formula & symmetry & case & lab value & method & remark & result \\
\hline
CaGeO3 & Cmcm & - & - & PBEsol & - & frequency of the lowest Γ-point optical mode (negative values denote imaginary frequencies) 127.9 cm-1; Tr(κ$_{L}$)/3 at 300 K 15.37 W/mK; isotropic average of the lattice thermal conductivity tensor at 300 K in the absence of isotopic disorder 15.70 W/mK \\
orthorhombic ordered BaSn$_{0.5}$Ge$_{0.5}$ & #38 & - & - & vdW-DF3-opt2 & doubtful: it includes the strain energy of another functional's geometry & formation energy -0.7 eV per atom \\
zinc-blende GaN & F-43m & +2% biaxial strain in the (110) plane & unstrained GaN (P63mc): volume = 11.52 Å³/atom (diffraction) & optB88-vdW & - & average volume per atom 12 Å³/atom \\
tetragonal ordered GaP$_{0.4}$As$_{0.4}$Sb$_{0.2}$ & #119 & - & - & PBEsol & - & hole eff. mass (directional harmonic avg.) 0.104 m₀; Hill-averaged shear modulus G$_{H}$ 43.10 GPa; Young's modulus E in the Hill approximation 107.5 GPa; elastic stiffness coefficient c$_{11}$ 136.9 GPa; elastic stiffness coefficient c$_{12}$ 25.16 GPa \\